Computed values

* AgMgGaSe3 (Cm): HSE06 minimum anti-site pair energy 0.13 eV
* ordered AgTe$_{0.5}$S$_{1.5}$ (Cc): r²SCAN ε$_{∞}$ (r2SCAN) 7.88
* alpha-BaHf(PO$_{4}$)$_{2}$: an estimate of Ce³⁺'s light (r²SCAN+U ΔSCF and a learned potential's force constants) estimated Stokes shift of the Ce³⁺ emission 0.10 eV, estimated PL linewidth of each Ce(III) doublet component at T = 300 K 126 meV
* Ta$_{2}$NbAlB$_{8}$ (P6/mmm): r²SCAN volumetric mass density 8.71 g/cc, energy above the convex hull of competing phases 72 meV atom⁻¹, cohesive energy (E$_{coh}$) 6.83 eV/atom, density of states at the Fermi level 0.24 per eV per atom